First-principles data

Measurements on unstrained ZnO (P63mc) find a volume of 11.90 Å³/atom (293 K, diffraction). zinc-blende ZnO (+1.2% [110] uniaxial strain) was studied in rigid-ion Morse (force field), where its volume equals 11.7 Å³ per atom.
In the lab, Sc3BTl (Pm-3m) shows a volume of 18.47 Å³/atom (diffraction). Within LDA, Sc3BTl (Pm-3m) is found to have a volume of 19.1 Å³ per atom.
Within GGA-PBEsol, ordered Ge0.25Si0.75 (P-4m2) (+3.6% (110) biaxial strain) is found to have a shear modulus (Hill average) of 54.81 GPa, a Young's modulus (Hill average) of 131.1 GPa, an energy relative to the unstrained cell of 24.37 meV/atom, a mean in-plane stress, positive in tension of 4.999 GPa, a Poisson's ratio (Hill average) of 0.196 and a longitudinal speed of sound in a polycrystal of 6.912 km/s.
In the lab, unstrained Ag (Fm-3m) shows a resistivity of 1.59 μΩ cm (bulk). Ag (Fm-3m) (sheared by +3% between the [110] and [001] axes) was studied in r²SCAN, where its resistivity at 300 K equals 1.8 μΩ cm.
Within GGA-PBEsol, ordered ZnS0.5Te0.5 (P-4m2) (+3.6% (001) biaxial strain) is found to have a volume of 23.9 Å³ per atom.
TiVB2 (P4/mmm) was studied in MACE-MPA-0 (machine-learned potential), where its volume equals 10.7 Å³ per atom.
Nb2Si2C3 (I4/mmm) was studied in GGA-PBEsol, where its density of states within about 0.2 eV of the Fermi level equals 0.493 states/eV per atom, its shear modulus (Hill average) equals 104.7 GPa, its Young's modulus (Hill average) equals 270.6 GPa, its elastic constant C11 equals 379.6 GPa, its elastic constant C12 equals 173.6 GPa and its elastic constant C13 equals 105.3 GPa.
NaLi3Br4 (Pm-3m) was studied in SCAN, where its mean electron mass equals 0.35 electron masses.
Measurements on Ba (Im-3m) at ambient pressure find a volume of 63.44 Å³/atom (300 K, diffraction). Within PET-OMAD-S (machine-learned potential), bcc Ba (under 6 GPa pressure) is found to have a volume of 37.9 Å³ per atom.
C11b TaNi2 was studied in MACE-MPA-0 (machine-learned potential), where its energy of formation equals -0.33 eV per atom.
In the lab, TaC (Fm-3m) shows a volume of 11.04 Å³/atom (diffraction). Within SevenNet-0 (machine-learned potential), rock-salt TaC (Fm-3m) is found to have a volume of 11.3 Å³ per atom.
Within GGA-PBE, 3R-LaCuO2 (under 8 GPa pressure) is found to have a computed smallest direct gap of 2.479 eV.
Within GGA-PBEsol, NaHg2 (Fd-3m) (remark: without LO-TO splitting) is found to have a top optical phonon of 141 cm⁻¹.
As measured, BP (F-43m) has a bulk modulus of 173 GPa. zinc-blende BP (F-43m) was studied in GGA-PBEsol, where its bulk modulus equals 169 GPa.
Within r²SCAN, InBNSb (R3m) is found to have a lowest optical phonon at the zone centre (negative if imaginary) of 84.48 cm⁻¹.
Within GGA-PBEsol, LaCu2Si2 (I4/mmm) is found to have a resistivity times mean free path, ρλ (along c) of 14.36 10⁻¹⁶ Ω m².
In experiments on MgAg (Pm-3m), the volume is 18.00 Å³/atom (diffraction). Within r²SCAN, B2 MgAg (Pm-3m) is found to have a volume of 18.0 Å³ per atom.
YAuSn (P63mc) was studied in LDA (remark: doubtful: it includes the strain energy of another functional's geometry), where its energy of formation equals -0.91 eV per atom.
Experimentally, unstrained Sr2TiO4 (I4/mmm) has a band gap of 3.52 eV (powder, 295 K, diffuse reflectance). Within PBE0, Ruddlesden-Popper Sr2TiO4 (-0.5% [001] uniaxial strain) is found to have a computed band gap of 4.23 eV.
Within optB88-vdW, LaNiC2 (Amm2) is found to have a density of states within about 0.2 eV of the Fermi level of 0.513 states/eV per atom and a mean Fermi velocity of 2.934 10⁵ m/s.
Within GGA-PBEsol, Cs2SnBr5Cl (I4mm) is found to have a shear modulus (Hill average) of 6.20 GPa, a Young's modulus (Hill average) of 15.67 GPa, a highest zone-centre vibration of the computed cell of 268.9 cm⁻¹, an energy of mixing from Cs2SnCl6 and Cs2SnBr6 in the Fm-3m structure of 2.128 meV/atom, a Poisson's ratio (Hill average) of 0.264 and a longitudinal speed of sound in a polycrystal of 2.099 km/s.
VB (Cmcm) (on the lattice of MoB) was studied in GGA-PBEsol, where its density of states within about 0.2 eV of the Fermi level equals 0.376 states/eV per atom, its mean Fermi velocity equals 3.360 10⁵ m/s, its Drude plasma energy (mean over directions) equals 3.737 eV and its resistivity times mean free path, ρλ (mean over directions) equals 13.59 10⁻¹⁶ Ω m².
InBN2 (P-4m2) (-3% (001) biaxial strain, out-of-plane dimension fixed) was studied in PET-OMat-S (machine-learned potential), where its energy relative to the unstrained cell equals 26.27 meV/atom and its mean in-plane stress, positive in tension equals -14.72 GPa.
Measurements on unstrained LaB6 (Pm-3m) find a volume of 10.26 Å³/atom (diffraction). Within PET-OMat-S (machine-learned potential), LaB6 (Pm-3m) (-1.6% biaxial strain in the (001) plane) is found to have a volume of 9.9 Å³ per atom.